| compound | symmetry | system | theory | remark | volume [Å³ per atom] | experimental value |
|---|---|---|---|---|---|---|
| L10 FePd | P4/mmm, tetragonal | under an applied pressure of 10 GPa | r²SCAN | - | 13.1 | - |
| Pd2AuHg | Fm-3m, cubic | - | LDA | - | 16.0 | - |
| Bi2Pd | I4/mmm, tetragonal | - | LDA | - | 23.6 | volume = 24.46 Å³/atom (diffraction) |
| Ta2MoLi | Fm-3m, cubic | - | GGA-PBEsol | - | 16.0 | - |
| ScMo4Cr2O17 | P-3m1 | - | PBE+U | - | 14.0 | - |
| Cd2SeTe | P-6m2, hexagonal | - | optB86b-vdW | - | 25.9 | - |
| Ga2PAs | Cm, monoclinic | - | AM05 | - | 21.9 | - |
| LiAg2Pb | Fm-3m | - | GGA-PBE | - | 20.3 | - |
| CsCl-type NiAl | - | - | rev-vdW-DF2 | - | 12.0 | volume = 11.96 Å³/atom (diffraction) |
| HfNbCr2Mo4 | P4/mmm, tetragonal | +2% uniaxial deformation along [001] | r²SCAN | - | 15.5 | - |
| HfZrGe2O8 | P2, monoclinic | - | MACE-MPA-0 (machine-learned potential) | - | 12.6 | - |
| SiGe | R-3m, rhombohedral | (0001) in-plane biaxial strain of -0.75% | Tersoff (force field) | - | 21.0 | - |
| In4S3Se3 | P2/m, monoclinic | - | r²SCAN+D3(BJ) | - | 24.3 | - |
| CsBiF4 | R-3m, rhombohedral | under an applied pressure of 6 GPa | r²SCAN | - | 18.0 | - |
| BiTe | F-43m, cubic | - | GFN1-xTB (tight binding) | - | 45.6 | BiTe (P-3m1): volume = 33.89 Å³/atom (diffraction) |
| SnSi2O6 | C2, monoclinic | - | AM05 | - | 13.9 | - |
| NiO | I-4m2, tetragonal | - | GGA-PBEsol | not the ground state; doubtful: it relaxed to a cell whose proportions differ from the given one's by over 8% | 10.3 | NiO (Fm-3m): volume = 9.11 Å³/atom (diffraction) |
| Ti3Nb3Al2C4 | P-3m1, trigonal | (10-10) in-plane biaxial strain of +3% | SevenNet-l3i5 (machine-learned potential) | - | 13.8 | - |
| MnZnTiO4 | Imma, orthorhombic | - | rigid-ion Morse (force field) | - | 11.3 | - |
| NbC | F-43m | - | GGA-PBE | - | 14.2 | NbC (Fm-3m): volume = 11.16 Å³/atom (diffraction) |
| Al2NP | P-6m2, hexagonal | - | r²SCAN+D3(BJ) | - | 20.6 | - |
| Na3Hg | Fm-3m, cubic | - | r²SCAN | - | 27.9 | - |
| Pt2Ni2SiGe3 | Pm, monoclinic | - | GGA-PBEsol | - | 14.3 | - |
| Cr3V2Si3 | Ibam | - | GGA-PBE | - | 12.3 | - |
| AgTaO3 | R-3c | - | LDA | - | 11.6 | AgTaO3 (R3c): volume = 12.10 Å³/atom (diffraction) |
| PbGe | P63mc, hexagonal | (11-20) in-plane biaxial strain of -0.75% | r²SCAN | - | 31.5 | - |
| NiFe2 | I4/mmm, tetragonal | - | GGA-PBE | - | 11.5 | - |
| CrMoO6 | P21/m, monoclinic | - | rev-vdW-DF2 | - | 12.3 | - |
| MnCoPt | I4mm, tetragonal | (100) in-plane biaxial strain of +1% | SevenNet-0 (machine-learned potential) | - | 13.2 | - |
| SnBi2Se4 | I-4m2 | - | r²SCAN | - | 29.3 | - |
| In2NSb | Cm, monoclinic | -1.2% uniaxial deformation along [100] | PET-MAD-S 1.6 (machine-learned potential) | - | 23.3 | - |
| AuGaSeTe | P-6m2, hexagonal | - | PBE+D3(BJ) | - | 28.0 | - |